Simulation summary

Task: estimate the r2SCAN meta-GGA result for orthorhombic Mo-Ir-Pt compound MoIr2Pt (space group Ama2).
Answer: mean atomic volume 14.7 A^3/atom

Q: What does r2SCAN+U give for orthorhombic thallium strontium chromium fluoride (TlSrCrF6) (space group Imma)?
A: The Cr magnetic moment is 2.39 Bohr magnetons.

Task: estimate the r2SCAN+U result for rhombohedral Sr3VB3O9 (space group R-3).
Answer: electron mass parallel to the c-axis 3.7 m_e

Q: What does r2SCAN meta-GGA give for NiRh2Zn (space group P4/mmm)?
A: The average interband dielectric loss factor ε″ over the 800–2500 nm band is 64.

Q: What does r2SCAN meta-GGA give for cubic Sr-Ca-Ag-Au compound SrCaAgAu (space group F-43m)?
A: The mean Bader atomic volume of strontium is 19.3 Å^3, the mean Bader atomic volume of calcium is 15.3 Å^3, the mean Bader atomic volume of silver is 33.1 Å^3 and the mean Bader atomic volume of gold is 37.4 Å^3.

Task: estimate the r2SCAN meta-GGA result for orthorhombic palladium platinum germanide (Pd3PtGe2) (space group Ibam).
Answer: Pd-4d N(EF) per eV per Pd atom 0.14, Pt-5d N(EF) per eV per Pt atom 0.10, Ge-4s N(EF) per eV per Ge atom 0.057 and Ge-4p N(EF) per eV per Ge atom 0.17

Task: estimate the r2SCAN meta-GGA result for Ca2Cu3ZnGe4 (space group P-4m2).
Answer: Ca-3d N(EF) per eV per Ca atom 0.22, Cu-3d N(EF) per eV per Cu atom 0.14, Zn-3d N(EF) per eV per Zn atom 0.018, Ge-4s N(EF) per eV per Ge atom 0.050 and Ge-4p N(EF) per eV per Ge atom 0.47

Measurements on TiO2 (P42/mnm) find a field gradient asymmetry of 0.19 (for Ti, at room temperature, by nuclear magnetic resonance, on a powder) and a quadrupole coupling of 13.8 MHz (for Ti, for ⁴⁹Ti, at room temperature, by nuclear magnetic resonance, on a powder).
Q: What does r2SCAN meta-GGA give for rutile TiO2?
A: The zz component of the Ti electric-field-gradient tensor in its principal axis system is -2.24 ×10²¹ V/m², the EFG asymmetry parameter η at the Ti site is 0.34, the abs(CQ) for Ti is 13.4 MHz, the highest pure quadrupole resonance frequency of titanium is 2.84 MHz, the zz component of the O electric-field-gradient tensor in its principal axis system is -2.60 ×10²¹ V/m² and the EFG asymmetry parameter η at the O site is 0.93.

Task: estimate the r2SCAN+rVV10 result for monoclinic sodium calcium protactinium selenide (Na2Ca3PaSe6) (space group C2/m).
Answer: electron density-of-states effective mass 3.6 m_e, effective density of states at the conduction band edge at 300 K 1.7e+20 cm⁻³, spacing of the two lowest conduction bands in the spin channel of the CBM 0.03 eV, separation between Ec↑ and Ec↓ 0.16 eV, hole DOS effective mass 17 m_e and VB effective density of states at 300 K 1.7e+21 cm⁻³

Task: estimate the r2SCAN+rVV10 shifted to the HSE06 gap result for rhombohedral cesium promethium indium bromide (CsPmIn2Br6) (space group R3).
Answer: ordinary index no at 589 nm (E ⊥ c) 2.08 and refractive index for 589 nm light polarised parallel to the c-axis 2.04

Task: estimate the r2SCAN+rVV10 result for monoclinic neodymium yttrium iodide (NdYI6) (space group C2).
Answer: hole DOS effective mass 2.3 m_e, VB effective density of states at 300 K 9e+19 cm⁻³ and valence-band separation Ev1 − Ev2 0.04 eV

Q: What does r2SCAN+rVV10 give for orthorhombic ZrSeI (space group Pmmn)?
A: The ħω_p (intraband, unscreened) is 3.60 eV, the minimum unscreened plasma energy over polarizations is 0.42 eV, the energy of the lowest-lying plasmon is 1.81 eV, the extent of the optically clear region above the plasmon energy is 0.07 eV, the total solar absorptance of an opaque surface is 62 % and the daylight transmittance of a 10 nm film is 57 %.